First-principles data

formula  space group  functional  compression modulus [GPa]  measured
MgAg₂GeS₄  I4̄  r2SCAN  60  -
ScZr2Si2  P4/mbm  r2SCAN+rVV10  128  -
SnPd₁₆Si₁₅  Cm  r2SCAN  157  -
bunsenite (nickel oxide)  -  r2SCAN+U+rVV10  219  bulk modulus = 185 GPa (from the lattice parameter under pressure)
ZrP2O6F2  P-3m1  r2SCAN+D4  38  -
MnGaF5  C2/c  r2SCAN+rVV10  84  -
La3Cu4  Cmcm  r2SCAN  62  -
Zn₃Sb₂O₈  C2/c  r2SCAN  133  -
half-Heusler ScPdBi  F-43m  r2SCAN+rVV10  100  -
V₂TiO₄  Fd3̄m  r2SCAN+U+rVV10  186  -
SnHgCuAgTe₄  I4̄  r2SCAN  45  -
Hf5Ge3  P63/mcm  r2SCAN+rVV10  144  -
InAg₆Sr₂  P3̄m1  r2SCAN  58  -
Sn₂Fe₃Ni₃Li₄O₁₆  Cm  r2SCAN+U  153  -
Pt₅Ba  P6/mmm  r2SCAN+rVV10  174  -
GaCo₃Mn₂  Cmmm  r2SCAN  165  -
CrTiC₂  R3̄m  r2SCAN+rVV10  264  -
V₃Ti₂LiO₈  R3̄m  r2SCAN+U  169  -
IrBa₃O₅  P4/mmm  r2SCAN  111  -
anhydrite (calcium sulfate)  Cmcm  r2SCAN+rVV10  73  bulk modulus = 54.38 GPa (anhydrite, 298 K)
Nd₅SiTe₅  C2/m  r2SCAN  49  -
CdMgO₂  R3̄m  r2SCAN+rVV10  158  -
AlZn₃Cu₆  P2₁/m  r2SCAN  140  -
titanium monoboride  Pnma  r2SCAN  216  -